Sn2Ti3S5Se5 [P3m1, #156], under 4 GPa pressure
functional: r2SCAN+D3(BJ)
calculated band gap: 0.00 eV

NaInTe2 [P-4m2]
functional: rSCAN
calculated band gap: 0.97 eV

ZnPtRhV [I-4m2, #119]
functional: HSE
calculated band gap: 0.00 eV

Al4CuCo [R-3m, #166]
functional: GGA-PBEsol
calculated band gap: 0.00 eV

RhCuMo2 [P4/mmm, #123], cell parameters taken from Mo2IrRh
functional: GGA-PBEsol
calculated band gap: 0.00 eV

AlV5 [Cmmm, #65]
functional: HISS
calculated band gap: 0.00 eV

InAgAt4 [I-4, #82], +1.6% equibiaxial strain in (001), other strain components zero
functional: TASK
calculated band gap: 2.44 eV

CuPt-ordered In0.5Al0.5P, ε_[0001] = +2%, uniaxial
functional: PBEsol0
calculated band gap: 2.53 eV
measured: In0.5Al0.5P (alloy, F-43m): smallest direct gap = 2.61 eV (film, 6e+17 carriers per cm³, p-type cladding layer in laser structure, photoreflectance)

RbLiZnS2 [I-4m2]
functional: HSE
calculated band gap: 3.73 eV

TiZrHfN3 [P-3m1, #164]
functional: GGA-PBEsol
calculated band gap: 0.00 eV

wurtzite BeO, applied [1-100]–[11-20] shear of +6.75%
functional: PBE0-1/3
calculated band gap: 11.03 eV
measured: unstrained BeO (wurtzite, P63mc): band gap = 10.6 eV

ordered VS0.5Te1.5 [P-3m1, #164]
functional: HSE
calculated band gap: 0.00 eV

SiCl4 [C2/c, #15], under 3 GPa pressure
functional: B3PW91
calculated band gap: 7.49 eV

In3Ga2P4Sb [Cm], +0.75% shear strain between [100] and [010]
functional: DFT-LDA
calculated band gap: 0.39 eV

InScSb2Te6 [Imm2, #44]
functional: GGA-PBEsol
calculated band gap: 0.00 eV

Al2GaP2As [I-4m2, #119]
functional: HSE
calculated band gap: 2.22 eV

Zn2AuY2Tb [P-3m1, #164]
functional: HSE12
calculated band gap: 0.00 eV

HfS2 [R-3m]
functional: HSE
calculated band gap: 1.71 eV
measured: HfS2 (P-3m1): band gap = 1.96 eV

chalcopyrite AgInSe2 [I-42d]
functional: HSE
calculated band gap: 0.87 eV
measured: band gap = 1.2 eV

ilmenite-type ZnGeO3 [R-3], on the lattice of ZnTiO3
functional: LAK
calculated band gap: 2.68 eV

TiBC [P63/mmc]
functional: GGA-PBEsol
calculated band gap: 0.00 eV

Pt4S2Se5Te [P3m1, #156], +1.5% equibiaxial strain in (0001), other strain components zero
functional: TM
calculated band gap: 0.00 eV

NbRb2CsSe3Te [Cm, #8], ε_[010] = +2%, uniaxial
functional: HSE
calculated band gap: 2.63 eV

SrRbCsSe2O8 [R3m, #160]
functional: HSE
calculated band gap: 6.08 eV

ordered W0.5Mo0.5Ru3 [P-6m2, #187]
functional: HSEsol
calculated band gap: 0.00 eV

NaCsS [R-3m, #166]
functional: RS-DDH
calculated band gap: 3.75 eV

2H-SnS2 [P-3m1], +4.5% shear strain between [11-20] and [1-100]
functional: PBE0
calculated band gap: 2.66 eV
measured: unstrained SnS2 (2H, P-3m1): band gap = 2.2 eV (indirect)

AlGa4P3As2 [Imm2, #44]
functional: r2SCAN0+SOC
calculated band gap: 2.79 eV

NaInBr4 [I-4]
functional: DFT-LDA
calculated band gap: 2.67 eV

NiAs-type TiAs [P63/mmc], +3% shear strain between [11-20] and [1-100]
functional: HSE
calculated band gap: 0.00 eV

GaB2P2Sb [P3m1, #156], under 20 GPa pressure
functional: AK13
calculated band gap: 0.29 eV

NbZrMo4 [F-43m]
functional: HSE
calculated band gap: 0.00 eV